compound & symmetry & system & method & calculated smallest valence-to-conduction band gap at the same k-point [eV] & experiment \\
\hline
akimotoite (MgSiO3) & R-3 & +0.75% uniaxial strain along [1-100] & HSE06 hybrid DFT & 8.159 & unstrained MgSiO3 (enstatite, Pbca): band gap = 8.8 eV (300 K, normal-incidence specular reflectance) \\
ScAlN2 & P3m1 & at 7.5 GPa & HSE06 hybrid DFT & 4.536 & - \\
MgZnO$_{2}$ & P$\bar{3}$m1 & - & DD-r2SCANH & 4.833 & MgZnO2 (alloy, P63mc): band gap = 4.5 eV (film) \\
TlMgScI$_{2}$Br$_{4}$ & C2 & - & HSE06 hybrid DFT & 3.939 & - \\
GaAl$_{2}$N$_{3}$ & I4/mmm & -2.4% biaxial strain in (001), no Poisson relaxation & r2SCAN meta-GGA & 4.687 & GaAl2N3 (alloy, P63mc): band gap = 4.87 eV (film, optical transmittance and reflectance) \\
ScGaAlN$_{3}$ & P3m1 & [1$\bar{1}$00] axis strained uniaxially by -0.5% & r2SCAN meta-GGA & 2.406 & - \\
Ca$_{3}$BAsO$_{3}$ & P6$_{3}$/mmc & - & PBEsol+D3(BJ) & 2.207 & - \\
Pb$_{2}$ZnS$_{3}$ & Cmcm & in the unit cell of Pb$_{2}$CdS$_{3}$ & HSE06 hybrid DFT & 1.663 & - \\